Calculated properties

Within MACE-MPA-0 (machine-learned potential), the cobalt palladium gallium germanide Co5Pd3Ga2Ge2 in Pmm2 (at 4.5 GPa) is found to have a V/N of 12.8 Å^3/atom. Within HSE06@PBE, Mg2Cd2SeTe3 in Cm (+1.6% uniaxial strain along [001]) is found to have a calculated min. direct gap of 1.914 eV. Within GW (G0W0 from PBE), MgZnO2 in P-4m2 (-1.2% biaxial strain in the (001) plane) is found to have a calculated min. direct gap of 3.606 eV. In the lab, MgZnO2 (alloy, P63mc) shows a band gap of 4.5 eV (film). Within r²SCAN, InAl2BP4 in P3m1 is found to have a lowest zone-center optical phonon frequency (negative if imaginary) of 57.01 cm-1. Within optB88-vdW, BAl3P2As2 in P3m1 is found to have a lowest zone-center optical phonon frequency (negative if imaginary) of 68.92 cm-1. Within r²SCAN, NiBF5 in P4/n is found to have a net spin moment of 0.00 μB/atom. CsCNS in Pnma (+1.2% shear strain between [010] and [001]) was studied in GGA-PBEsol, where its lowest zone-center optical phonon frequency (negative if imaginary) equals 28.67 cm-1, its average high-frequency dielectric constant equals 2.927 and its long-wavelength index of refraction (isotropic average) equals 1.711. Pb2CGe in Pmn2_1 was studied in PBEsol+D3, where its N(E) within ~0.2 eV of EF equals 0.150 states/eV per atom. Within GGA-PBEsol, WMo3 intermetallic in Cmmm is found to have a N(E) within ~0.2 eV of EF of 0.600 states/eV per atom and a mean magnitude of the group velocity on the Fermi surface of 7.241 10⁵ m/s. Within PET-MAD-S 1.6 (machine-learned potential), Cs2FI in R-3m is found to have an enthalpy of formation of -2.33 eV per atom. Within LDA, MnCuCd2 intermetallic in P4/mmm is found to have a N(E) within ~0.2 eV of EF of 0.573 states/eV per atom, a spin polarization around the Fermi energy of -48.51 % and a highest spin moment of any atom of 4.011 μ_B. Fe2Co3Pt intermetallic in Cmmm (-3% biaxial strain in the (001) plane, other dimensions held) was studied in PET-OMat-S (machine-learned potential), where its E_strain equals 26.80 meV/atom and its average in-plane stress (tensile positive) equals -11.23 GPa. Within AM05, the cadmium manganese sulfide CdMnS2 in Cm is found to have an electron effective mass of 1.87 mₑ. Within rev-vdW-DF2, Pt4S3Se5 in P3m1 is found to have a V/N of 19.6 Å^3/atom. ScBN2 in P3m1 was studied in GW (G0W0 from PBEsol), where its calculated band gap Eg equals 3.40 eV. Within LDA, W2S3Se in P3m1 (+2.4% biaxial strain in the (0001) plane) is found to have a calculated min. direct gap of 1.129 eV. Within SevenNet-l3i5 (machine-learned potential), rock-salt TiC is found to have a V/N of 10.2 Å^3/atom. Experiment gives TiC (Fm-3m) a volume of 10.13 Å³/atom (diffraction). Within LDA, AlB3P4 in Imm2 (remark: doubtful) is found to have a N(E) within ~0.2 eV of EF of 0.056 states/eV per atom. SnCO4 in P4/nbm was studied in GGA-PBE, where its N(E) within ~0.4 eV of EF equals 0.103 states/eV per atom. the lanthanum scandium aluminum oxide LaScAl2O6 in P4/mmm was studied in LDA, where its lowest zone-center optical phonon frequency (negative if imaginary) equals -250.6 cm-1. the tantalum titanium carbide Ta2TiC3 in C2/m (-1.5% uniaxial strain along [100]) was studied in GGA-PBE, where its N(E) within ~0.4 eV of EF equals 0.302 states/eV per atom, its E_strain equals 4.442 meV/atom and its uniaxial stress (+ tensile, − compressive) equals -9.148 GPa. Ag2Ga2TeSe3 in Fmm2 was studied in GGA-PBEsol, where its shear modulus (VRH average) equals 17.49 GPa, its E_Hill equals 47.52 GPa, its Hill-averaged Poisson ratio equals 0.358, its vL (polycrystal) equals 3.684 km/s, its polycrystalline shear wave velocity equals 1.731 km/s and its Debye temperature ΘD from the average sound velocity equals 196.8 K. the potassium thallium iron fluoride KTl2FeF6 in Fm-3m was studied in PBE+U, where its highest spin moment of any atom equals 4.420 μ_B. SnGeO4 in Cmmm (+2.25% shear strain between [100] and [001]) was studied in rigid-ion Morse (force field), where its E_strain equals 3.566 meV/atom and its τ equals 4.775 GPa.